First-principles data

| crystal | space group | case | experiment | functional | remark | result |
|---|---|---|---|---|---|---|
| Y₄HfZrO₁₀ | No. 38 | - | - | HSE06@PBE | - | computed lowest direct bandgap 5.974 eV |
| WMo | No. 65 | ε_biax = +2% in the (001) plane | - | GGA-PBE | - | maximum first-shell bond length around molybdenum 2.805 Å; strain component in the direction normal to (001) -1.759 % |
| Ge₂Sb₂S₂Te₃ | No. 8 | under 4 GPa pressure | - | PBE0@PBE | doubtful: the step to a band edge, which was taken from another method's bands, may not hold here | computed lowest direct bandgap 1.068 eV |
| Cd₅HgS₆ | No. 156 | shear strain of +1.12% between the [0001] and [112̄0] directions | - | GLLB-SC | - | electron effective mass 0.15 m_e |
| Mn₂STe | No. 8 | lattice parameters set to Cd₂STe values | - | GGA-PBE | - | directionally averaged hole effective mass (harmonic mean) 0.220 m_e; maximum site-projected spin moment 4.466 Bohr magnetons |
| Cu₃In₃Sb₂ | No. 25 | - | - | MACE-MPA-0 (machine-learned potential) | - | modulus of rigidity (Hill average) 12.28 GPa; VRH-averaged elastic modulus E 33.98 GPa; Poisson's ratio (Voigt–Reuss–Hill average) 0.383; longitudinal sound velocity vl (polycrystalline) 3.036 km/s; shear sound speed (polycrystalline) 1.320 km/s; elastic-constant Debye temperature TD 156.2 K |
| TaNbPt₆ | No. 123 | - | - | PET-OMat-S (machine-learned potential) | - | C44 85.03 GPa |
| MgPb | No. 123 | - | - | LDA | - | cell volume per atom 24.6 Å³/atom |
| In2GaP3 | P3m1 | +1.5% uniaxial strain along [0001] | - | GGA-PBEsol | - | length of lattice vector a 4.039 Å; lattice parameter c 10.11 Å; mass per unit volume 4.561 g cm⁻³; nearest-neighbor distance averaged over all atoms 2.455 Å; minimum first-shell distance around P 2.369 Å; maximum first-shell bond length around phosphorus 2.567 Å |
| RbClF₂ | No. 166 | - | - | r²SCAN | - | computed lowest direct bandgap 3.998 eV |
| NiCu | No. 187 | ε_biax = -3% in the (0001) plane | - | PET-OMat-S (machine-learned potential) | - | elastic strain energy 26.13 meV atom⁻¹; avg. in-plane stress (+ = tension) -13.20 GPa |
| MnPtAs | P42/mmc | on the lattice of MnPtSb | - | rev-vdW-DF2 | - | computed band gap 0.00 eV |
| YNbSi₂ | No. 31 | - | - | GGA-PBE | - | E_form -0.70 eV atom⁻¹ |
| La₂In | No. 194 | - | - | GGA-PBEsol | - | D(E) averaged from about 0.2 eV below to about 0.2 eV above EF 1.486 states/eV per atom |
| HfSnSe₄ | No. 164 | - | - | GLLB-SC | - | computed lowest direct bandgap 1.521 eV |
| Ga₄TeSe₂S | No. 156 | ε_biax = -2.4% in the (0001) plane | - | RPBE+D3 | - | cell volume per atom 25.3 Å³/atom |
| Ge₂Si₃C₃Sn₂ | No. 160 | ε_biax = +2% in the (0001) plane | - | GGA-PBEsol | - | cell volume per atom 17.1 Å³/atom |
| Pd3Cu3Si2 | Pmmm | - | - | GGA-PBEsol | - | D(E) averaged from about 0.2 eV below to about 0.2 eV above EF 0.537 states/eV per atom |
| TiSiC₂ | No. 156 | - | - | GGA-PBE | - | cell volume per atom 11.8 Å³/atom |
| VTaO₄ | No. 65 | +2.4% strain applied along the [001] axis | - | GGA-PBE | - | maximum first-shell bond length around vanadium 2.046 Å; mean transverse normal strain -0.858 % |
| KAlRu₂O₆ | No. 44 | - | - | GGA-PBEsol | doubtful: the average over energy may be far from the value at the Fermi level itself, and can even change the other way | D(E) averaged from about 0.2 eV below to about 0.2 eV above EF 0.648 states/eV per atom |
| tetragonal perovskite SrZrO₃ | - | +1.6% strain applied along the [001] axis | - | GLLB-SC | doubtful | directionally averaged hole effective mass (harmonic mean) 2.929 m_e |
| Sn₂CGe | No. 25 | - | - | r²SCAN | - | lowest Γ-point phonon frequency excluding acoustic modes (imaginary reported as negative) 79.93 cm⁻¹ |
| ZnTe | No. 160 | - | ZnTe (F-43m): Debye temperature = 220 K | RPBE | - | elastic-constant Debye temperature TD 200.2 K |
| HfTiSiGe | No. 25 | under 8 GPa pressure | - | GGA-PBEsol | - | D(E) averaged from about 0.2 eV below to about 0.2 eV above EF 0.511 states/eV per atom |
| ZnSiN₂ | No. 160 | - | - | GGA-PBEsol | doubtful: it includes the strain energy of another functional's geometry | E_form -0.61 eV atom⁻¹ |
| rock-salt HfN | Fm-3m | - | volume = 11.53 Å³/atom (diffraction) | PET-OMat-S (machine-learned potential) | - | cell volume per atom 11.6 Å³/atom |
| BAlAsSb | Pmm2 | - | - | PET-MAD-S 1.6 (machine-learned potential) | without LO-TO splitting | top zone-centre optical mode 564 cm⁻¹ |
| WMoN₂ | No. 51 | ε_biax = +2.4% in the (010) plane | - | GGA-PBE | - | maximum first-shell bond length around molybdenum 2.239 Å; strain component in the direction normal to (010) -1.613 % |
| MgZn₅O₆ | No. 8 | ε_biax = +2.4% in the (001) plane, all other strains zero | - | GGA-PBE | - | computed band gap 1.00 eV |
| Hf₅Ge₃ | No. 193 | ε_biax = -1% in the (101̄0) plane | - | r²SCAN | - | D(E) averaged from about 0.4 eV below to about 0.4 eV above EF 0.439 states/eV per atom; elastic strain energy 3.561 meV atom⁻¹; avg. in-plane stress (+ = tension) -2.959 GPa |
| PtNiGe2 | Pmc21 | - | - | r²SCAN | - | D(E) averaged from about 0.2 eV below to about 0.2 eV above EF 0.285 states/eV per atom |